Simulation summary

| crystal | symmetry | system | method | remark | result | observed |
|---|---|---|---|---|---|---|
| K2Li4BiSb | Pmm2, no. 25 | - | HSE06 | - | calculated E_g^dir 1.085 eV | - |
| SnGeSeTe | R3m, no. 160 | +3% biaxial strain parallel to (0001) | HSE06 | - | calculated E_g^dir 0.719 eV | - |
| paramontroseite vanadium dioxide | - | +1.2% biaxial strain parallel to (010) | PBEsol | - | lowest optical-branch frequency at the BZ center (negative for an imaginary mode) 58.05 cm^-1 | - |
| w-boron arsenide | - | at 12 GPa | r2SCAN | - | volume 13 Å³ per atom | BAs (F-43m) at ambient pressure: volume = 13.63 Å³/atom (diffraction) |
| scandium digermanide | Cmcm, no. 63 | - | HISS | - | near-Fermi-level density of states (DOS, window half-width ≈ 0.2 eV) 0.317 states/eV per atom | - |
| Ga4AlP2As3 | R3m, no. 160 | -3% biaxial strain parallel to (0001) | HSE06 | - | volume 21 Å³ per atom | - |
| Li2TlPO4 | I-42m | -0.5% uniaxial strain along [100] | PET-MAD-S 1.6 (machine-learned potential) | without LO-TO splitting | top zone-centre optical mode 965 cm^-1 | - |
| STO | R-3, no. 148 | +1.5% biaxial strain parallel to (10-10) | PBEsol | - | lowest optical-branch frequency at the BZ center (negative for an imaginary mode) 127.6 cm^-1; relative permittivity ε_r (electronic contribution, averaged over directions) 4.654; n_avg (long-wavelength limit, mean over directions) 2.157 | unstrained SrTiO3 (Pm-3m): electronic permittivity = 6.1 (from refractive index squared), refractive index = 2.41 (visible light) |
| Rb2InH5 | I4mm, no. 107 | - | HSE06 | - | calculated E_g^dir 2.564 eV; m_h* (harmonic average over directions) 1.072 m₀ | - |
| Li2AcInSe3S | Cm, no. 8 | - | PET-OMat-S+D3(BJ) (machine-learned potential) | - | lowest optical-branch frequency at the BZ center (negative for an imaginary mode) 66.76 cm^-1 | - |
| W3Mo3Al2 | P-4m2, no. 115 | - | r2SCAN+SOC | - | volume 15 Å³ per atom | - |
| alpha-gallium(III) oxide | R-3c, no. 167 | - | GFN1-xTB (tight binding) | - | volume 10 Å³ per atom | Ga2O3 (C2/m): volume = 10.44 Å³/atom (273 K, diffraction) |